Computed values

formula & space group & case & theory & result & measured \\
\hline
Zr$_2$Ta$_3$ & R$\bar{3}$m & - & GGA-PBEsol & lattice parameter along the a axis 4.755 Å; lattice parameter c 14.64 Å; mass density 12.60 g/cm³; mean NN distance 2.865 Å; minimum interatomic distance 2.854 Å & - \\
KLiTe & P4/nmm & ε$_{biaxial}$ = +1.5%, strain plane (001) & GGA-PBEsol & lattice parameter along the a axis 4.849 Å; lattice parameter c 7.542 Å & unstrained KLiTe (P4/nmm): a = 4.839, c = 7.717 Å (diffraction) \\